Calculated properties

* L12 Au₃Cu, zinc incorporated on the copper sublattice, 1 out of 8: r2SCAN density of electronic states g(E) within roughly 0.4 eV on either side of the Fermi level 0.285 states/eV per atom
* Zn2Sn3O8 in P63mc, neutral O vacancy (next to 3 Sn), 26-atom cell, from the pure elements: RPBE (remark: doubtful: it includes the strain energy of another functional's geometry) E_form 3.15 eV
* NbVO₅ in Pmc2₁: PBE ω_max(Γ) of the simulation cell 1005 cm^-1
* HfTiO4 in P2/c, (001) surface, 5.0 Å film: MACE-MPA-0 (machine-learned potential) E_surf 1.05 J/m^2
* TaB in Cmcm, (001) surface, 7.9 Å film: PET-MAD-S 1.6 (machine-learned potential) E_surf 3.70 J/m^2
* Sn2Si7C in P1, neutral Si vacancy (site 1 of 7), 30-atom cell, from the pure elements: PBE (remark: doubtful: it includes the strain energy of another functional's geometry) E_form 1.25 eV
* AlH₃ in Pnnm, (010) slab, 11.1 Å thick layer: HSE06@PBE ionization potential (IP) 6.93 eV
* ordered Ge₀.₅Si₀.₅O₂ in P2/c, neutral germanium vacancy defect, relative to the pure elements, supercell of 24 atoms: MACE-MPA-0 (machine-learned potential) E_form 9.71 eV
* Fe₂RhCo in P4/mmm: PBEsol (remark: without LO-TO splitting) highest-frequency Γ mode without LO–TO splitting 273 cm^-1
* ordered Ga₀.₅Al₀.₅P in P4̄m2: PBEsol unit-cell edge length a 3.859 Å, lattice parameter c 5.452 Å
* Na₃Li₃Cl₄I₂ in P2/m, neutral sodium vacancy defect (next to 3 Cl and 3 I), 24-site supercell: PBEsol mean radial displacement of the defect's first coordination shell (positive outward) -0.013 Å, maximum host-atom displacement 0.221 Å
* ordered Sc₀.₇₅Al₀.₂₅N in Pm3̄m: PBEsol mean atomic volume 10.6 Å³/atom
* CoPd in Pmmn, (100) slab, 7.9 Å thick layer: r2SCAN magnetization M 1.18 μB per atom
* rutile MgF2 in P42/mnm, O substituting for F, under +1.5% of biaxial strain in the (001) plane, 1 in 16: SevenNet-0 (machine-learned potential) substitution energy 3.96 eV
* beta-GaS in P63/mmc, sheet, 1 layer: PBE+rVV10L ionization potential (IP) 6.31 eV; vs experimental value: GaS (P63/mmc): ionisation energy = 6.5 eV (ultraviolet photoemission in ultrahigh vacuum)
* Mn₂Fe₂Co in C2/m: MEAM (force field) (remark: without LO-TO splitting) highest-frequency Γ mode without LO–TO splitting 275 cm^-1